Fe<sub>3</sub>P (I-4)
functional: LAK
volume per atom: 13 Å³ per atom

ReSi (P2<sub>1</sub>3)
functional: B3LYP
enthalpy of formation: -0.1 eV atom⁻¹
experiment: formation enthalpy -10.2 kcal/mol (cubic)

YNiAl2 (Cmcm)
functional: revPBE+D3
enthalpy of formation: -0.6 eV atom⁻¹

CdCl2-type NiI2 (R-3m)
functional: PBEsol+U
remark: on the crystal relaxed again in that
optical dielectric constant: 5.77

CsOH (Cmc2<sub>1</sub>)
functional: PBE+D3
enthalpy of formation: -1.4 eV atom⁻¹
experiment: CsOH (Cmcm): formation enthalpy -417 kJ/mol (298 K)

calcite CaCO3 (R-3c)
functional: r²SCANh
isotropic modulus of rigidity: 34.0 GPa
isotropic modulus of elasticity E: 89.8 GPa
isotropic Poisson ratio ν: 0.322
C11: 162 GPa
C12: 66.7 GPa
C13: 61.4 GPa
experiment: shear modulus 32 GPa (calcite), Young's modulus 88.3 GPa (polycrystal, 298 K, pressed powder compact, extrapolated to zero porosity, four-point beam flexure), Poisson's ratio 0.317 (calcite, 298 K, Hill average from measured single-crystal stiffnesses, ultrasonic pulse), C11 144.5 GPa (calcite, single crystal, 298 K), C12 53.9 GPa (calcite), C13 51.1 GPa (calcite)

Cs<sub>2</sub>MgSn<sub>3</sub>Se<sub>8</sub> (P2<sub>1</sub>2<sub>1</sub>2<sub>1</sub>)
functional: revPBE
remark: it relaxed far from the starting structure
cell length a: 8.216 Å
b: 15.083 Å
lattice constant c: 19.292 Å
experiment: a = 7.905, b = 12.766, c = 18.474 Å (293 K, diffraction, on the paper's own axes)

rock-salt NaH
functional: r2SCAN
volume per atom: 14 Å³ per atom
experiment: volume 14.53 Å³/atom (diffraction)

KSb<sub>5</sub>S<sub>8</sub> (Pc)
functional: SCAN
enthalpy of formation: -0.4 eV atom⁻¹

beta-AgI (P6<sub>3</sub>mc)
functional: vdW-DF2
theoretical lowest direct bandgap: 1.10 eV
experiment: band gap 2.8 eV

X2-Y2SiO5 (C2/c)
functional: HSE06
cell length a: 14.402 Å
b: 6.758 Å
lattice constant c: 10.442 Å
β angle: 122.14 deg
experiment: a = 14.406, b = 6.728, c = 10.421 Å (diffraction, on the paper's own axes)

alpha-GeS
functional: HSE06
enthalpy of formation: -0.2 eV atom⁻¹
experiment: formation enthalpy -69 kJ/mol (298 K)

Er (P6<sub>3</sub>/mmc)
functional: BEEF-vdW
compression modulus: 47 GPa
experiment: bulk modulus 41.1 GPa (298 K, isothermal)

Bi<sub>3</sub>FeMo<sub>2</sub>O<sub>12</sub> (C2/c)
functional: PBE+U
theoretical lowest direct bandgap: 2.30 eV

GdNi (Cmcm)
functional: optB88-vdW
enthalpy of formation: -0.5 eV atom⁻¹
experiment: formation enthalpy -60 kJ/mol (by direct synthesis calorimetry)

ErBiW<sub>2</sub>O<sub>9</sub> (Pnma)
functional: optB88-vdW
volume per atom: 14 Å³ per atom
experiment: volume 13.79 Å³/atom (293 K, diffraction)

Ba3Dy2P4S16 (Pbcn)
functional: vdW-DF-cx
enthalpy of formation: -1.3 eV atom⁻¹

NaCl-type LiH
functional: optB86b-vdW
speed of sound for longitudinal waves: 10.6 km s⁻¹
transverse sound velocity: 7.25 km s⁻¹
θ<sub>D</sub>: 1168 K
experiment: longitudinal speed of sound 10.67 km/s (polycrystal, 298 K, 6Li isotope, ultrasound), transverse speed of sound 6.7 km/s (polycrystal, 298 K, 7Li isotope, shock waves), Debye temperature 1190 K (calorimetric, 7LiH, low-temperature value)

spinel FeCr2S4 (Fd-3m)
functional: r²SCANh
volume per atom: 18 Å³ per atom
experiment: volume 17.83 Å³/atom (diffraction)

perovskite KCuF<sub>3</sub> (I4/mcm)
functional: r²SCAN0
enthalpy of formation: -2.6 eV atom⁻¹

K<sub>2</sub>Au<sub>2</sub>SnS<sub>4</sub> (P-1), geometry optimized at the r²SCAN+rVV10 level
functional: HSE06
theoretical lowest direct bandgap: 2.91 eV

spessartine garnet Mn<sub>3</sub>Al<sub>2</sub>Si<sub>3</sub>O<sub>12</sub>
functional: optB88-vdW
remark: in its own antiferromagnetic order
magnetic moment: 0.0 μB per atom

cubic BaF<sub>2</sub> (Fm-3m)
functional: r2SCAN
C33: 94.2 GPa
C44: 26.2 GPa
C66: 26.2 GPa
experiment: C44 25.7 GPa (C1, single crystal, 300 K)

AlB2-type YB<sub>2</sub>
functional: r2SCAN
volume per atom: 12 Å³ per atom
experiment: volume 12.12 Å³/atom (diffraction)

hexagonal Laves phase ScOs<sub>2</sub>
functional: HSE06+D3
volume per atom: 16 Å³ per atom

Nb<sub>3</sub>Se<sub>5</sub>Cl<sub>7</sub> (P2<sub>1</sub>/m)
functional: r²SCAN+rVV10
enthalpy of formation: -1.2 eV atom⁻¹

zinc-blende InP
functional: PBE+D3
theoretical lowest direct bandgap: 0.63 eV
experiment: band gap 1.35 eV (sphalerite, at Γ)

Dy<sub>3</sub>Ga<sub>5</sub>O<sub>12</sub> garnet
functional: PBE0
enthalpy of formation: -2.7 eV atom⁻¹

CuN3 (I41/a)
functional: r²SCAN0
theoretical E<sub>g</sub>: 3.7 eV
experiment: band gap 4.17 eV

rhombohedral KIO<sub>3</sub> (R3m)
functional: r2SCAN
remark: of the electrons alone, at long wavelengths
refraction index: 1.84
experiment: KIO3 (triclinic, P1): refractive index 1.8343 (single crystal, at 589 nm, greatest principal value, 298 K)

Cs2CO3 (P21/c)
functional: MS2
volume per atom: 22 Å³ per atom
experiment: volume 21.21 Å³/atom (diffraction)

BaCrO4 (Pnma)
functional: SCAN
enthalpy of formation: -2.6 eV atom⁻¹
experiment: formation enthalpy -342.2 kcal/mol (298 K)